Q: What does r2SCAN+rVV10 give for Hf4AlSi in I422?
A: The energy of formation is -0.6 eV/atom.

Q: What does HSE give for AgZnInSe3 in Cc (carriers: holes)?
A: The hole mass in HSE06, in the lightest direction is 0.29 mₑ, the hole mass in HSE06, in the heaviest direction is 1.98 mₑ, the assured density-of-states mass of the holes in HSE06 is 0.76 mₑ, the complexity factor of the holes in HSE06 is 1.3, the assured complexity factor of the holes in HSE06 is 1.3 and the least vertical distance from the holes' band to the next, near its edge, in HSE06 is 0.06 eV.

Task: estimate the r2SCAN+rVV10 result for CdBi2 in Pnnm.
Answer: density 9.63 g/cm³, energy above competing phases 77 meV/atom, cohesive energy 2.06 eV/atom and states at Fermi level 0.47 per eV per atom

Task: estimate the isotropic Eliashberg theory in r2SCAN result for Ti4Rh7Si6 in Im-3m.
Answer: superconducting temperature by isotropic Eliashberg theory in r2SCAN, with any correction for spin-orbit coupling 0.0 K

Task: estimate the GGA-PBEsol result for KAg3In2 in Cmcm.
Answer: phonon-limited resistivity at 300 K 41 μΩ cm

Task: estimate the isotropic Eliashberg theory in r2SCAN result for Tb3P2Se in P-3m1.
Answer: superconducting temperature by isotropic Eliashberg theory 0.0 K

Task: estimate the r2SCANh result for CaBiTaO5 in P21.
Answer: computed least direct gap 4.48 eV, computed band gap with spin-orbit coupling 3.92 eV, density 7.63 g/cm³ and energy above competing phases 33 meV/atom

Task: estimate the HSE06+D3 result for KSiH3 in Pnma.
Answer: computed least direct gap 3.00 eV, density 1.58 g/cm³ and energy above competing phases 58 meV/atom

Task: estimate the anisotropic Eliashberg theory in r2SCAN result for La4Zn2O in I4/mmm.
Answer: superconducting temperature by anisotropic Eliashberg theory in r2SCAN, with any correction for spin-orbit coupling 0.0 K

Task: estimate the r²SCAN result for AcHgIn in C2/m.
Answer: net moment 0.0 μB/atom

Task: estimate the r²SCAN result for Ba3Ta4O12 in Im-3m.
Answer: bulk modulus 204 GPa

Task: estimate the GGA-PBEsol result for Li2Ti3O6 in Fddd (wavelength: 633, thickness: 10).
Answer: contrast of the reflectance between polarisations at 633 nm 34 points, mean absorption of a small sphere in water from 400 to 700 nm 7.6 μm² per μm³, mean absorption of a small sphere in water from 700 to 1350 nm 28.1 μm² per μm³ and mean ε2 of the transitions between bands from 800 to 2500 nm 3.1

Task: estimate the r2SCAN+D4 result for Si(NH2)2F2 in C2/m.
Answer: volume 7 Å³/atom

Q: What does r2SCAN+rVV10 give for Cr3RhN in Pm-3m?
A: The density is 7.55 g/cm³, the energy above competing phases is 77 meV/atom, the cohesive energy is 4.71 eV/atom and the states at Fermi level is 0.72 per eV per atom.

Task: estimate the r²SCAN result for LuMoSi in Pnma.
Answer: ratio of the second-greatest to the greatest of the three principal plasma energies 0.81, share of sunlight that a flat surface absorbs 47 %, transmittance of daylight through a film 10 nm thick 20 %, plasmonic quality −ε1/ε2 at 633 nm 0.00, reflectance at 633 nm 53 % and contrast of the reflectance between polarisations at 633 nm 3 points

Task: estimate the G₀W₀@r2SCAN, with spin-orbit coupling where it matters, averaged at 300 K, over all directions result for LaTaO4 in Cmc21.
Answer: mean electron mass by G0W0 1.76 mₑ

Q: What does anisotropic Eliashberg theory in PBEsol give for LaRuSi3 in I4mm?
A: The superconducting temperature by anisotropic Eliashberg theory is 0.5 K.

Q: What does Boltzmann equation in r2SCAN+U give for YAgCr2O8 in I-4?
A: The share of the lattice thermal conductivity that is tunnelling between modes at 300 K by the Boltzmann equation in r2SCAN+U is 16.62 %, the ratio of the best direction's lattice thermal conductivity to the worst's at 300 K by the Boltzmann equation in r2SCAN+U is 1.39, the lattice thermal conductivity in its worst direction at 300 K by the Boltzmann equation in r2SCAN+U is 1.76 W/(m K), the mean width of the phonons, as a share of their frequency, at 300 K by the Boltzmann equation in r2SCAN+U is 2.77 % and the mean lattice thermal conductivity in r2SCAN+U at 300 K is 2.21 W/(m K).

Q: What does r2SCANh give for hexagonal ErInO3 (remark: without LO-TO splitting)?
A: The top optical phonon is 659 cm-1.

Q: What does r²SCAN give for a (104)-oriented surface of Hg-1212 (Ba2CaCu2HgO6)?
A: The surface energy is 0.9 J/m2.

When BaNd2ZnS5 (I4/mcm) is measured, the volume is 23.24 Å³/atom (diffraction).
Task: estimate the r²SCAN result for BaNd2ZnS5 in I4/mcm.
Answer: volume 24 Å³/atom

Q: What does r²SCAN give for K2PbO3 in Cmc21 (gap: own, wavelength: 589, thickness: 500)?
A: The computed height of the onset of absorption above the band gap is 0.08 eV, the computed Kane energy of the transition across the least direct gap is 0.52 eV, the refractive index at 589 nm is 1.98 and the birefringence at 589 nm is 0.117.

Task: estimate the HSE result for ZnTiNb2O8 in P2.
Answer: computed least direct gap 4.26 eV and computed band gap with spin-orbit coupling 4.16 eV

Q: What does r²SCAN give for CsYZnTe3 in Cmcm?
A: The lattice thermal conductivity along a at 300 K by the Boltzmann equation in r2SCAN is 1.54 W/(m K), the lattice thermal conductivity along b at 300 K by the Boltzmann equation in r2SCAN is 0.40 W/(m K), the lattice thermal conductivity along c at 300 K by the Boltzmann equation in r2SCAN is 0.95 W/(m K), the free path beyond which half of the heat is carried at 300 K by the Boltzmann equation in r2SCAN is 9.1 nm, the mean lattice thermal conductivity with one isotope of each element at 300 K by the Boltzmann equation in r2SCAN is 0.97 W/(m K) and the share of the heat-carrying phonons' scattering that is by four-phonon collisions at 300 K by the Boltzmann equation in r2SCAN is 14.6 %.